First-principles data

Within DFT (LDA), Si3C in P-3m1 is found to have a density of states within about 0.4 eV of the Fermi level of 0.221 states/eV per atom.

A (001) slab of Au$_3$Ag$_4$ (approximately 12 Å thick) was studied in DFT-PBEsol, where its lattice constant a equals 2.794 Å, its lattice constant b equals 13.77 Å, its mean distance to the nearest neighbour equals 2.760 Å and its height between the outermost atoms equals 10.89 Å.

Within DFT-PBEsol, substitutional tungsten on the molybdenum site in Nb$_7$Mo in I4/mmm (site fraction 1/4) is found to have a substitution energy of 0.1 eV.

Within M06-SX, Cs$_2$CuMnI$_5$Cl in Fmm2 is found to have a net moment of 0.4 μB/atom.

Within DFT-r2SCAN, Ti4AlSiN2 in P-6m2 is found to have a density of states within about 0.2 eV of the Fermi level of 0.439 states/eV per atom.

HfZr$_2$Fe$_6$Al$_3$ in Immm was studied in MACE-MPA-0 (machine-learned potential), where its volume equals 14 Å³/atom.

MnFe$_3$Co in Cm was studied in MACE-MPA-0 (machine-learned potential), where its shear modulus (Hill average) equals 79.57 GPa, its Young's modulus (Hill average) equals 203.2 GPa, its Poisson's ratio (Hill average) equals 0.277, its longitudinal speed of sound in a polycrystal equals 5.648 km/s, its transverse speed of sound in a polycrystal equals 3.138 km/s and its elastic Debye temperature equals 460.1 K.

Within AM05, Ba5Al6 in P-6m2 is found to have a density of states within about 0.4 eV of the Fermi level of 0.692 states/eV per atom.

Within DFT (LDA), the (001) surface of La8Al2Ge in C2/m (6.7 Å film) is found to have a density of states within about 0.2 eV of the Fermi level of 1.125 states/eV per atom.

Within DFT-r2SCAN, substitutional arsenic on the antimony site in Ga$_4$P$_3$Sb in Amm2 (site fraction 1/4) is found to have a lattice constant a of 3.952 Å, a lattice constant b of 7.921 Å, a lattice constant c of 11.19 Å, a mean distance from the doped site to its 4 nearest neighbours of 2.413 Å and a change in volume per atom of -1.689 %.

Within DFT-r2SCAN, a neutral vacant hafnium site (site 3 of 4) in Hf$_2$Se$_3$Te in P3m1 (supercell size: 36 atoms, reference: pure elements) (remark: doubtful: it includes the strain energy of another functional's geometry) is found to have a defect formation energy of 4.8 eV.

MgPt$_4$Ni$_4$ in I4/mmm was studied in DFT-PBEsol, where its bulk modulus equals 206 GPa.

Within r²SCAN+D3(BJ), a neutral vacant sulfur site (site 4 of 5) in SnPt$_4$S$_{10}$ in C2/m (30-site supercell) is found to have a mean outward shift of the defect site's first shell of neighbours of -0.024 Å and a largest shift of a host atom of 0.080 Å.

Within mBEEF, the (100) surface plane of RbK2NbO4 in I-42m (thickness t = 14.8 Å) is found to have an ionization energy of 5.4 eV.

Substitutional lead on the tin site in RbSnBi in P6$_3$mc (site fraction 1/8) was studied in SevenNet-l3i5+D3(BJ) (machine-learned potential), where its substitution energy equals 0.1 eV.

Si substituting for Ge in TaNbGe in Pnma (1 in 8) was studied in DFT-HSE06, where its density of states within about 0.4 eV of the Fermi level equals 0.294 states/eV per atom.

Zr$_5$Zn in P4/mmm was studied in optB86b-vdW, where its density of states within about 0.4 eV of the Fermi level equals 1.221 states/eV per atom.

Within SevenNet-l3i5+D3(BJ) (machine-learned potential), Rb substituting for Ba in Ba2MgTeO6 in Fm-3m (1 in 8) is found to have a substitution energy of 4.2 eV.

A neutral magnesium-on-scandium antisite defect (13-fold site) in Mg$_3$Sc$_4$Cu in P4/mmm (32-site supercell) was studied in DFT-PBEsol, where its density of states within about 0.4 eV of the Fermi level equals 1.011 states/eV per atom.

Within DFT-r2SCAN, bct tin in I4/mmm is found to have a lattice constant a of 4.053 Å, a lattice constant c of 3.314 Å, a density of 7.240 g/cm³, a mean distance to the nearest neighbour of 3.311 Å and a shortest distance between two atoms of 3.311 Å. As measured, Sn (I4/mmm) has a = 3.182, c = 5.831 Å (diffraction). As measured, Sn (white tin, I41/amd) has a density of 7.3 g/cm³ (293 K).

Within DFT-HSE06, a neutral gold-on-tin antisite defect in Pt$_6$AuSn in P4/mmm (supercell size: 32 atoms, reference: pure elements) (remark: doubtful: it includes the strain energy of another functional's geometry) is found to have a defect formation energy of 2.1 eV.

Within BEEF-vdW, the (001) surface of VNbO4 in I41/a (10.1 Å film) is found to have a work function of 4.9 eV.

Within DFT-HSE06, the (110) facet of monoclinic gadolinium niobate (d$_{slab}$ = 14.4 Å) is found to have a net moment of 1.2 μB/atom.

The (10$\bar{1}$1) facet of Ba$_2$SeH$_2$ in P$\bar{3}$m1 (d$_{slab}$ = 17.3 Å) was studied in DFT-HSE06, where its calculated smallest direct gap equals 2.746 eV.

Within DFT-HSE06, substitutional iodine on the tellurium site in Ba$_5$Bi$_2$OTe in P4/mmm (site fraction 1/4) (remark: doubtful: it includes the strain energy of another functional's geometry) is found to have a substitution energy of 0.9 eV.

Substitutional chlorine on the sulfur site (site 7 of 7) in MgZn$_6$S$_7$ in R3m (site fraction 1/21) was studied in DFT-r2SCAN, where its lattice constant a equals 3.850 Å, its lattice constant c equals 66.64 Å, its mean distance from the doped site to its 4 nearest neighbours equals 2.605 Å and its change in volume per atom equals 1.855 %.

Ca4Mg5Sc in P4/mmm was studied in MACE-MPA-0 (machine-learned potential), where its elastic constant C44 equals 27.57 GPa, its Poisson's ratio (Hill average) equals 0.252, its longitudinal speed of sound in a polycrystal equals 5.188 km/s, its transverse speed of sound in a polycrystal equals 2.989 km/s and its elastic Debye temperature equals 320.5 K.

Within BEEF-vdW, Mn$_6$Sn$_2$CN in C2/m is found to have a density of states within about 0.4 eV of the Fermi level of 0.758 states/eV per atom, a spin polarisation near the Fermi level of -32.41 % and a largest spin moment on one atom of 2.713 μB.

Within vdW-DF, the (100) facet of In$_2$Al$_3$P$_2$As$_3$ in C2 (d$_{slab}$ = 9.1 Å) is found to have an electron affinity of 3.3 eV.

Within DFT-PBEsol, MgCuAgGeO$_4$ in I$\bar{4}$ is found to have a volume of 13 Å³/atom.

Within SCAN, Hf$_3$TiNi$_2$Si$_4$ in Amm2 (remark: doubtful: it includes the strain energy of another functional's geometry) is found to have an energy of mixing from Ti2NiSi2 and Hf2NiSi2 in the P4/mbm structure of -0.082 meV/atom.

Within vdW-DF, CsRbCa$_2$H$_6$ in Fm$\bar{3}$m is found to have a hole mass (harmonic mean over directions) of 1.270 m_e, a shear modulus (Hill average) of 19.19 GPa, a Young's modulus (Hill average) of 44.89 GPa, a highest zone-centre vibration of the computed cell of 1230 cm⁻¹, an energy of mixing from RbCaH3 and CsCaH3 in the Pm-3m structure of 1.483 meV/atom and a Poisson's ratio (Hill average) of 0.170.